{"compound": "hexagonal MnSi", "space_group": "P63/mmc, no. 194", "system": "starting prototype: NiAs", "method": "LDA", "remark": "doubtful: it includes the strain energy of another functional's geometry", "energy per atom referenced to the P213 structure [meV per atom]": 131.5}
{"compound": "Ga4TeSe2S", "space_group": "R3m", "method": "PBE+D3(BJ)", "ρ [g cm⁻³]": 4.954, "average distance from each atom to its closest neighbor [Å]": 2.468, "unit-cell edge length a [Å]": 3.813, "lattice constant c [Å]": 47.64, "mean distance between the gallium site and the 4 closest atoms [Å]": 2.485}
{"compound": "trigonal ordered Hg0.5Mg0.5S", "space_group": "P3m1, no. 156", "method": "PBE+D3(BJ)", "mean atomic volume [Å3/atom]": 24.0}
{"compound": "monoclinic ordered PbS0.5Se0.25Te0.25", "space_group": "P2/m, no. 10", "method": "revTPSS", "remark": "doubtful: the gap is so narrow that the bands may be inverted", "hole effective mass m_h* harmonically averaged over directions [m_e]": 0.119}
{"compound": "SnScSbSe4", "system": "sheet", "method": "PBE", "average two-dimensional elastic modulus E_2D [N/m]": 83.33}
{"compound": "trigonal K2PdC2", "space_group": "P-3m1, no. 164", "system": "with the lattice vectors of Rb2PdC2", "method": "HSE06@PBE", "calculated band gap [eV]": 2.20, "measured": "K2PdC2 (P-3m1): optical gap 2.55 eV (at the absorption edge's inflection point, at an unstated temperature, by diffuse reflectance, on a powder)"}
{"compound": "stannite-type Cu2HgGeS4", "method": "PBEsol", "min. optical phonon freq. at Γ (imag. as negative) [cm^-1]": 44.64}
{"compound": "hexagonal MoSSe", "space_group": "P-6m2, no. 187", "system": "under 1 GPa", "method": "PET-OMAD-S+D3(BJ) (machine-learned potential)", "remark": "without LO-TO splitting", "highest optical phonon frequency at Γ [cm^-1]": 454, "measured": "MoSSe (P3m1): highest zone-centre phonon 442 cm⁻¹ (film, 1 layer, 10 K, Raman)"}
{"compound": "SnSSe", "system": "2D sheet, -2.4% uniaxial strain along the shortest lattice vector", "method": "r2SCAN", "remark": "doubtful", "conduction band minimum below the vacuum level [eV]": 5.38}
{"compound": "P", "system": "sheet, +1.6% uniaxial strain along a shortest lattice vector, other dimensions held", "method": "PBEsol", "IP [eV]": 4.94}
{"compound": "cubic ordered Cs0.5Rb0.5CdF3", "space_group": "Fm-3m, no. 225", "system": "-2% strain applied along the [111] axis", "method": "PW91", "calculated band gap [eV]": 3.27}
{"compound": "orthorhombic PdCo3", "space_group": "Cmmm, no. 65", "method": "PBE", "near-Fermi-level density of states (DOS, window half-width ≈ 0.2 eV) [states/eV per atom]": 1.162, "average Fermi velocity [10⁵ m/s]": 2.867, "spin polarisation near the Fermi level [%]": -75.50, "highest spin magnetic moment among all atomic sites [μB]": 1.792}
{"compound": "tetragonal Ga2AlNAs2", "space_group": "I-4m2, no. 119", "method": "PBE", "formation energy [eV atom⁻¹]": -0.18}
{"compound": "WS2", "system": "2D sheet", "method": "PBE0@PBE", "calculated band gap [eV]": 2.97}
{"compound": "monoclinic Ge11C", "space_group": "Cm, no. 8", "method": "SevenNet-0 (machine-learned potential)", "min. optical phonon freq. at Γ (imag. as negative) [cm^-1]": 45.98}
{"compound": "tetragonal Mn2Fe3PdNi4", "space_group": "P4mm, no. 99", "method": "SevenNet-0 (machine-learned potential)", "elastic constant C44 [GPa]": 76.63, "polycrystalline Poisson's ratio ν (Hill average)": 0.315, "speed of sound (longitudinal, polycrystalline) [km/s]": 4.943, "v_t (polycrystal) [km/s]": 2.567, "Θ_D (elastic) [K]": 373.6}
{"compound": "cubic NaS", "space_group": "Pm-3m, no. 221", "method": "PBE+D3(BJ)", "remark": "doubtful: it includes the strain energy of another functional's geometry", "energy per atom referenced to the P63/mmc structure [meV per atom]": 336.9}
{"compound": "rhombohedral KLaO2", "space_group": "R-3m, no. 166", "system": "(10-10) biaxial strain, ε = +1.2%", "method": "PBE", "remark": "doubtful", "average electron effective mass [m_e]": 0.48}
{"compound": "monoclinic ordered GeS0.2Te0.8", "space_group": "Cm, no. 8", "system": "(001) biaxial strain, ε = +1.2%", "method": "PBEsol", "remark": "doubtful", "hole effective mass m_h* harmonically averaged over directions [m_e]": 0.114}
{"compound": "MgZn4O5", "space_group": "R3m", "system": "+4.5% biaxial strain in the (0001) plane, other dimensions held", "method": "LDA", "average electron effective mass [m_e]": 0.13}
{"compound": "orthorhombic ordered Sn0.25Si0.75O2", "space_group": "Immm, no. 71", "system": "(001) biaxial strain, ε = -3%", "method": "rigid-ion Morse (force field)", "mean atomic volume [Å3/atom]": 8.9}
{"compound": "rhombohedral NbBPb2", "space_group": "R3m, no. 160", "method": "PET-OMat-S (machine-learned potential)", "remark": "doubtful: it relaxed to a cell whose proportions differ from the given one's by over 8%", "min. optical phonon freq. at Γ (imag. as negative) [cm^-1]": 31.89}
{"compound": "rhombohedral MoNiSi4", "space_group": "R-3m, no. 166", "system": "under 2.5 GPa", "method": "PBEsol", "mean atomic volume [Å3/atom]": 14.0}
{"compound": "monoclinic TaW2Mo", "space_group": "P2/m, no. 10", "system": "biaxially strained by +2.25% in the (001) plane, cell otherwise fixed", "method": "PBEsol", "average distance from each atom to its closest neighbor [Å]": 2.743, "d_min(Mo–first shell) [Å]": 2.745, "longest Mo bond length in the first coordination shell [Å]": 2.819}
{"compound": "W2MoVS8", "space_group": "Pmm2", "system": "+1% uniaxial strain along [001]", "method": "PBE+D3(BJ)", "mean atomic volume [Å3/atom]": 17.2}
{"compound": "hexagonal TiCo6Ge3Si3", "space_group": "P-6m2, no. 187", "method": "PET-OMat-S (machine-learned potential)", "remark": "without LO-TO splitting", "highest optical phonon frequency at Γ [cm^-1]": 464}
{"compound": "rhombohedral K4BeP2", "space_group": "R-3m, no. 166", "method": "PET-OMat-S (machine-learned potential)", "mean atomic volume [Å3/atom]": 32.7, "measured": "volume 32.36 Å³/atom (diffraction)"}
{"compound": "tetragonal Pb2MnFeO6", "space_group": "P4/mmm, no. 123", "method": "LDA", "remark": "doubtful: it includes the strain energy of another functional's geometry", "formation energy [eV atom⁻¹]": -1.51}
{"compound": "monoclinic KAgGeS3", "space_group": "P21, no. 4", "method": "PBE", "mean atomic volume [Å3/atom]": 26.7}
{"compound": "cubic perovskite LaAlO3", "system": "(001) biaxial strain, ε = +2%", "method": "optB86b-vdW", "remark": "without LO-TO splitting", "highest optical phonon frequency at Γ [cm^-1]": 714}
{"compound": "rhombohedral ZnTiCO", "space_group": "R3m, no. 160", "system": "(10-10) biaxial strain, ε = +1.5%", "method": "PET-OMat-S (machine-learned potential)", "remark": "without LO-TO splitting", "highest optical phonon frequency at Γ [cm^-1]": 732}
{"compound": "cubic Pb2HfRuO6", "space_group": "Fm-3m, no. 225", "system": "+2.25% strain applied along the [110] axis", "method": "PBEsol", "near-Fermi-level density of states (DOS, window half-width ≈ 0.2 eV) [states/eV per atom]": 0.303, "spin polarisation near the Fermi level [%]": -78.32, "highest spin magnetic moment among all atomic sites [μB]": 1.357, "strain energy per atom [meV per atom]": 3.604, "σ (uniaxial, tension positive) [GPa]": 4.122}